Task: estimate the GGA-PBE result for PTa (No. 194) (at 5 GPa) (remark: without LO-TO splitting).
Answer: top optical phonon 429 cm-1
As measured, PTa (non-centrosymmetric body-centred tetragonal (NbAs type), I41md) at ambient pressure has a highest zone-centre phonon of 410.9 cm⁻¹ (single crystal, 300 K, polarized micro-Raman).

Q: What does GGA-PBEsol give for Cd3Na2Te4 (No. 215) (at 1 GPa) (remark: doubtful)?
A: The static permittivity is 10.

Task: estimate the LDA result for BaSrIrO4 (I4mm) (+1.2% biaxial strain in the (001) plane).
Answer: density of states within about 0.2 eV of the Fermi level 0.549 states/eV per atom

Q: What does GGA-PBE give for HfN (No. 194)?
A: The lowest optical phonon at the zone centre (negative if imaginary) is 124.1 cm⁻¹.

Q: What does GGA-PBEsol give for N2TaTi (No. 187)?
A: The volume is 10 Å³/atom.

Q: What does r²SCAN give for rock-salt PbSe (Fm-3m)?
A: The lattice constant a is 6.170 Å, the density is 8.092 g/cm³, the mean distance to the nearest neighbour is 3.085 Å, the shortest distance from Pb to its first shell of neighbours is 3.085 Å and the longest distance from Pb to its first shell of neighbours is 3.085 Å.
Measurements on PbSe (Fm-3m) find a = 6.147 Å (300 K) and a density of 8.28 g/cm³ (clausthalite, calculated from X-ray cell).

Q: What does PBEsol+D3(BJ) give for Cu5In3O4 (No. 3) (remark: doubtful)?
A: The density of states within about 0.4 eV of the Fermi level is 0.187 states/eV per atom.

Q: What does GGA-PBE give for Ag2AsCo2 (No. 66)?
A: The volume is 15 Å³/atom.

Q: What does GGA-PBEsol give for rock-salt HfC (Fm-3m)?
A: The Poisson's ratio (Hill average) is 0.195, the longitudinal speed of sound in a polycrystal is 6.306 km/s, the transverse speed of sound in a polycrystal is 3.880 km/s and the elastic Debye temperature is 553.0 K.
Experimentally, it has a Poisson's ratio of 0.17 (298 K) and a Debye temperature of 461 K (NaCl type, 298 K, diffraction, X-ray Debye-Waller factors).

Task: estimate the SCAN result for L12 NiPt3 (Pm-3m).
Answer: volume 14 Å³/atom

Q: What does vdW-DF-cx give for O9SrTa2Y2 (No. 139) (at 4 GPa)?
A: The calculated smallest direct gap is 2.255 eV.

Task: estimate the PET-OMAD-S (machine-learned potential) result for ordered SnPbSe1.5Te0.5 (No. 123).
Answer: volume 29 Å³/atom

Task: estimate the SevenNet-l3i5 (machine-learned potential) result for IMn3NSn2 (No. 160) (remark: doubtful: it relaxed to a cell whose proportions differ from the given one's by over 8%).
Answer: volume 19 Å³/atom

Task: estimate the r²SCAN result for rock-salt ZrN (Fm-3m) (+4.5% biaxial strain in the (110) plane).
Answer: lowest optical phonon at the zone centre (negative if imaginary) 369.5 cm⁻¹

Task: estimate the LDA result for γ-CuTi (No. 129).
Answer: density of states within about 0.2 eV of the Fermi level 0.607 states/eV per atom and mean Fermi velocity 3.938 10⁵ m/s

Q: What does LDA give for Ti10CuSn6 (P-31m) (+3% shear strain between [1-100] and [11-20])?
A: The density of states within about 0.4 eV of the Fermi level is 0.972 states/eV per atom.